Within HSE, GaH3Na (C2/m, no. 12) is found to have a formation energy of -0.15 eV per atom.
Measurements on CuCl (F-43m) find a band gap of 3.4 eV (4 K). cuprous chloride (Cmme, no. 67) was studied in HSE, where its calculated direct band gap equals 3.79 eV.
As measured, Ag2MoO4 (Fd-3m) has a density of 6.18 g/cm³. Within GGA-PBE, Ag2MoO4 (Fd-3m) is found to have a ρ_calc of 5.95 g/cm³, an energy above the convex hull of competing phases of 6 meV per atom and a cohesive energy per atom of 4.58 eV per atom.
C9Cl3N3 (C2, no. 5) was studied in r2SCAN+D4, where its net magnetic moment μ equals 0.00 μB/atom.
NaNb2O4 (Pmm2, no. 25) was studied in r²SCAN, where its formation energy equals -2.55 eV per atom.
Experiment gives La4O12Ti3 (R-3) a band gap of 3.9 eV (powder, diffuse reflectance). La4O12Ti3 (R-3, no. 148) was studied in HSE, where its calculated direct band gap equals 4.57 eV.
BrClSV2 (P-3m1, no. 164) was studied in r2SCAN+rVV10, where its ρ_calc equals 4.08 g/cm³, its energy above the convex hull of competing phases equals 59 meV per atom and its cohesive energy per atom equals 4.54 eV per atom.
Within GGA-PBE, HNZr2 (P3m1, no. 156) is found to have a calculated energy band gap of 0.00 eV.
Within GGA-PBEsol, Li2MgSiO4 (Pc) is found to have a ρ_calc of 2.63 g/cm³.
AgAl2Cl7 (P2/c, no. 13) was studied in r2SCAN+rVV10, where its ρ_calc equals 2.69 g/cm³, its energy above the convex hull of competing phases equals 35 meV per atom and its cohesive energy per atom equals 3.57 eV per atom.
AlCl5Mn (C2/c, no. 15) was studied in r2SCAN+U, where its volume equals 27.1 A^3/atom.
CuMnF4 (P21/c) was studied in r2SCAN+U, where its volume equals 12.3 A^3/atom.
Experiment gives Ta2O5 (phase not stated) a density of 8.2 g/cm³ (printed as specific gravity) and a cohesive energy of 7.16 eV per atom (atomization enthalpy at 298 K, from measured heats, thermochemical cycle). tantalum(V) oxide (Pmmn, no. 59) was studied in r²SCAN, where its ρ_calc equals 7.59 g/cm³, its energy above the convex hull of competing phases equals 14 meV per atom and its cohesive energy per atom equals 7.38 eV per atom.
N3OsSr3 (P63/m, no. 176) was studied in r²SCAN, where its degree of spin polarisation of a current flowing in the best direction equals 0.0 %, its largest altermagnetic band splitting equals 0.00 eV and its mean altermagnetic spin-splitting energy ⟨ΔE⟩ equals 0.000 eV.
Br6RbTeTl (F-43m, no. 216) was studied in HSE, where its calculated direct band gap equals 2.70 eV.
AlBiO3 (Pbcm, no. 57) was studied in r²SCAN, where its volume equals 14.8 A^3/atom.
Within HSE, HfKLuO6Pt (R3, no. 146) is found to have a calculated energy band gap of 3.60 eV.
Within HSEsol, K2GeBr6 (Fm-3m) is found to have a formation energy of -1.17 eV per atom.
Within r²SCAN, CrTiN2 (I41/amd) is found to have a largest site-resolved magnetic moment of 2.28 μB, a magnetization of 0.71 T, an abs((N_↑ − N_↓)/(N_↑ + N_↓)) at EF of 21 % and an energy of the lowest non-ferromagnetic order relative to the ferromagnetic state of 61 meV per magnetic atom.
CrO6OsSr2 (P21/m, no. 11) was studied in r2SCAN+U, where its formation energy equals -2.45 eV per atom.
Experiment gives ZnTiO3 (R-3) a band gap of 3.1 eV. Within HSE, ilmenite-type ZnTiO3 (R-3) is found to have a calculated direct band gap of 4.79 eV.
Within HSE, CaHfLu2O6 (P-1, no. 2) is found to have a calculated direct band gap of 6.47 eV.
As measured, MnGa4 (phase not stated) has a Curie-Weiss temperature of 453 K (483 to 678 K). MnGa4 (Im-3m) (transition: Néel) was studied in PBE force theorem, where its force-theorem Weiss temperature equals 10 K, its spin-wave bandwidth (magnetic force theorem) equals 299 meV and its magnon velocity from the magnetic force theorem equals 61.4 km/s.
CsSb(PO4)2 (P-3) was studied in r2SCAN+rVV10, where its B0 equals 36 GPa.
Within r²SCAN, BInLa3 (Pm-3m, no. 221) is found to have a ρ_calc of 5.89 g/cm³, an energy above the convex hull of competing phases of 196 meV per atom, a cohesive energy per atom of 4.35 eV per atom and an electronic density of states at the Fermi level N(EF) of 1.05 per eV per atom.
BiLaLu2O6 (Pmc21, no. 26) was studied in r²SCAN, where its volume equals 14.6 A^3/atom.
Mg7Zr3As4Se6 (R3m) was studied in r2SCAN+rVV10, where its volume equals 20.4 A^3/atom.
Experiment gives BaTiO3 (R3m) a volume of 12.84 Å³/atom (diffraction). Within r²SCAN, barium titanium oxide (Cmc21, no. 36) is found to have a volume of 13.0 A^3/atom.
BaCo2O5Y (P4/nmm, no. 129) was studied in HSE, where its largest site-resolved magnetic moment equals 2.83 μB, its magnetization equals 0.10 T and its energy of the lowest non-ferromagnetic order relative to the ferromagnetic state equals -143 meV per magnetic atom.
Within r2SCAN+rVV10, TlCoMn3O8 (P-3m1) is found to have a ρ_calc of 5.09 g/cm³, an energy above the convex hull of competing phases of 21 meV per atom and a cohesive energy per atom of 4.90 eV per atom.
Within GGA-PBE, CsK2Sb (Fm-3m) is found to have a volume of 41.9 A^3/atom.
Within diffusion Monte Carlo on cohesion (with LDA's fixed nodes, against r2SCAN), YAlO3 (Pnma) is found to have a DMC correction to E_coh of 0.06 eV per atom.